Calculated properties

| formula | space group | system | theory | remark | result | measured |
|---|---|---|---|---|---|---|
| Ta2NbIr | P4/mmm | - | r2SCAN-L | - | ΔH_f -0.38 eV per atom | - |
| Ti3RuCoCu | P4mm | - | r²SCAN | - | a 3.026 Å; c-axis lattice parameter 9.085 Å; crystallographic density D_x 7.330 g/cm^3; nearest-neighbor distance averaged over all atoms 2.608 Å; mean bond length at the Co site for 8-fold coordination 2.584 Å | - |
| monoclinic Au₂AgNiIn₂ | C2 | (010) in-plane biaxial strain of +3%, no out-of-plane cell relaxation | vdW-DF3-opt2 | - | DOS within ~0.2 eV of E_F 0.449 states/eV per atom | - |
| orthorhombic Cd₅BeS₄Se₂ | Pmm2 | - | DFT-LDA | - | ΔH_f -0.66 eV per atom | - |
| cubic TiCo₂In | Fm3̄m | - | PBEsol+DMFT | - | largest paramagnetic-state d-shell local moment at long times 0.475 μ_B; highest instantaneous on-site magnetic moment of the d electrons 1.594 μ_B; quasi-particle mass in units of the bare band mass 1.960 | - |
| cubic MoPt₂ | Fd3̄m | - | r²SCAN | - | volume 16.0 Å3/atom | MoPt2 (Immm): volume 14.77 Å³/atom (diffraction) |
| tetragonal HfZrO₄ | P4̄m2 | [001], [110] shear strain component = +3% | r²SCAN | - | theoretical smallest direct gap 4.934 eV | - |
| rhombohedral CaCdO₂ | R3̄m | - | mTASK | - | conduction-band effective mass 0.35 m_0 | - |
| orthorhombic ZrHfGe₂O₈ | Immm | P = 5 GPa | HSE | - | frequency of the lowest Γ-point optical mode (negative values denote imaginary frequencies) -37.55 1/cm | - |
| LiSbF6 | Fm-3m | - | DFT-LDA | - | volume 13.9 Å3/atom | - |
| trigonal CaAg₂Te₂ | P3̄m1 | - | r2SCAN50 | - | theoretical smallest direct gap 4.121 eV | - |
| Sr2RuN2 | I4/mmm | - | DFT-LDA | - | theoretical band gap 0.00 eV | - |
| cubic ScAgCuCd | F4̄3m | - | DFT-LDA | - | DOS within ~0.2 eV of E_F 0.640 states/eV per atom; Fermi-surface average of v_F 5.014 10⁵ m/s | - |
| tetragonal InGaAl₂N₄ | P4̄2m | P = 10 GPa | r²SCAN | - | volumetric strain -4.696 % | - |
| ScTiN | P3m1 | - | GGA-PBEsol | - | theoretical band gap 0.00 eV | - |
| rhombohedral Rb₂PbSe₂O₈ | R3̄m | - | MACE-MPA-0 (machine-learned potential) | - | c44 14.05 GPa; Poisson's ratio (Voigt–Reuss–Hill average) 0.295; polycrystalline longitudinal sound velocity 3.113 km/s; transverse elastic wave velocity in the polycrystal 1.679 km/s; θ_D^el 214.6 K | - |
| tetragonal MgZnGe₂As₄ | I4̄ | - | PBEsol+D3(BJ) | - | volume 23.2 Å3/atom | - |
| triclinic Y₃CuS₆ | P1̄ | - | DFT-LDA | - | volume 20.5 Å3/atom | - |
| monoclinic Fe₂AlGa₃ | C2 | - | r2SCAN+rVV10 | - | volume 13.3 Å3/atom | - |
| hexagonal AlB₂N₃ | P6₃mc | (0001) biaxial strain, ε = -1.5% | GGA-PBEsol | without LO-TO splitting | highest Γ-point phonon frequency 1248 1/cm | - |
| orthorhombic CuAlGaO₄ | Imma | - | GGA-PBEsol | doubtful: the cell and its end members may not have kept one structure | enthalpy of mixing ΔH_mix from the Fd3̄m end members CuAl₂O₄ and CuGa₂O₄ 4.800 meV atom⁻¹ | - |
| TiIrAg2 | P4/mmm | - | GGA-PBEsol | - | DOS within ~0.2 eV of E_F 0.960 states/eV per atom; Fermi-surface average of v_F 2.381 10⁵ m/s; spin polarization around the Fermi energy 22.11 %; shear modulus (VRH average) 42.07 GPa; modulus of elasticity (Hill average) 117.0 GPa; c11 228.8 GPa | - |
| Zr4AlGa | I422 | - | HISS | - | DOS within ~0.2 eV of E_F 0.760 states/eV per atom | - |
| trigonal Zn₈SeTe₇ | P3m1 | (101̄0) biaxial strain, ε = -1% | GGA-PBEsol | - | volume 26.9 Å3/atom | - |
| Cu3Al | Pmm2 | - | EAM (force field) | doubtful: it relaxed to a cell whose proportions differ from the given one's by over 8% | volume 13.1 Å3/atom | - |
| trigonal Cd₈Se₅Te₃ | P3m1 | - | PET-OMAD-S (machine-learned potential) | - | ΔH_f -0.48 eV per atom | - |
| ScBiO4 | P2/c | - | r2SCAN0 | - | theoretical smallest direct gap 3.616 eV | - |
| monoclinic HfTiS₄ | C2/c | - | HSE | - | theoretical band gap 1.22 eV | - |
| FePt2In | P4/mmm | - | r²SCAN | not the ground state | DOS within ~0.2 eV of E_F 0.665 states/eV per atom; Fermi-surface average of v_F 4.163 10⁵ m/s; spin polarization around the Fermi energy -60.47 %; maximum local spin moment 3.367 μ_B | - |
| tetragonal MgHg₄Se₄Te | I4̄m2 | (001) biaxial strain, ε = +3.6% | PET-OMat-S (machine-learned potential) | without LO-TO splitting | highest Γ-point phonon frequency 250 1/cm | - |
| rhombohedral LaNiCuGa | R3m | - | GGA-PBEsol | - | DOS within ~0.2 eV of E_F 0.695 states/eV per atom; Fermi-surface average of v_F 4.026 10⁵ m/s; shear modulus (VRH average) 33.91 GPa; modulus of elasticity (Hill average) 90.18 GPa; c11 162.8 GPa; c12 71.17 GPa | - |
| orthorhombic BN | Fmm2 | (010) biaxial strain, ε = +1% | rev-vdW-DF2 | - | volume 9.1 Å3/atom | unstrained BN (F-43m): volume 5.91 Å³/atom (diffraction) |